formula  symmetry  case  functional  remark  result  observed
Co2AuCuSn4  #164  (10-10)-oriented surface, 10.5 Å thin film  r2SCAN  -  mean nearest-neighbour (NN) spacing 2.551 Å; vertical distance between the film's topmost and bottommost nuclei 9.145 Å; shortest interatomic distance 2.503 Å  -
NiTcBr6  #162  neutral bromine self-interstitial, supercell size: 24 atoms, reference: pure elements  rev-vdW-DF2  -  formation enthalpy 1.03 eV  -
In5GaSb6  #5  (100)-oriented surface, 20.5 Å thin film  r2SCAN  -  E_surf 0.45 J m⁻²  -
TaPt  #51  -  PET-OMAD-S (machine-learned potential)  -  average volume per atom 15.9 Å³ per atom  -
GeO2  #87  -  r2SCAN50  -  calculated largest energy gap near the Fermi level 8.678 eV; calculated electronic gap between occupied and empty levels 8.678 eV  GeO2 (rutile, P42/mnm): band gap 4.68 eV (10 K, optical absorption)
La2SbO2  I4/mmm  (101) surface, 7.7 Å film  OFR2  doubtful: it includes the strain energy of another functional's geometry  E_surf 0.76 J m⁻²  -
La3Pd2Sn4  #12  (010)-oriented surface, 7.0 Å thin film  PBEsol  -  E_surf 1.10 J m⁻²  -
B19 VPt  -  (001)-oriented surface, 4.7 Å thin film  r2SCAN  -  mean nearest-neighbour (NN) spacing 2.606 Å; vertical distance between the film's topmost and bottommost nuclei 2.833 Å; shortest interatomic distance 2.606 Å  -